## Hf2V3Rh [R-3m]
BLYP results
theoretical Eg: 0.00 eV

## tetragonal MnFe2PdPt2 [P4mm], lattice parameters set to MnFe2PdNi2 values
DFT (PBEsol) results
N(E) within ~0.2 eV of EF: 0.948 states/eV per atom
spin polarization ratio near the Fermi energy: 18.98 %
Voigt–Reuss–Hill shear modulus: 158.8 GPa
isotropic Young's modulus in the Voigt–Reuss–Hill (VRH) scheme: 412.5 GPa
stiffness matrix element C11: 591.7 GPa
stiffness matrix element C12: 135.3 GPa

## monoclinic NbPdNi2Si4 [Pm], lattice parameters set to HfPdNi2Si4 values
DFT-LDA results
N(E) within ~0.2 eV of EF: 0.377 states/eV per atom

## CoNi4 [I4/m]
MACE-MPA-0 (machine-learned potential) results
lowest q = 0 optical phonon frequency ν_opt (minus sign if imaginary): 179.5 cm^-1

## PuH3 [P63/mmc]
DFT (r2SCAN) results
magnetic moment per atom: 1.25 μ_B/atom

## TiO2(B) [C2/m]
GFN1-xTB (tight binding) results
volume per atom: 10.6 Å3/atom
measured: TiO2 (P42/mnm): volume = 10.38 Å³/atom (diffraction)

## rhombohedral MgLa2SiO6 [R-3], under biaxial strain of -2.4% in the (0001) plane
hybrid DFT (HSE06) results
average electron effective mass: 0.56 m_e

## orthorhombic ordered W0.75Mo0.25Si2 [Cmmm], under biaxial strain of +3.6% in the (010) plane
PET-MAD-S 1.6 (machine-learned potential) results
volume per atom: 14.1 Å3/atom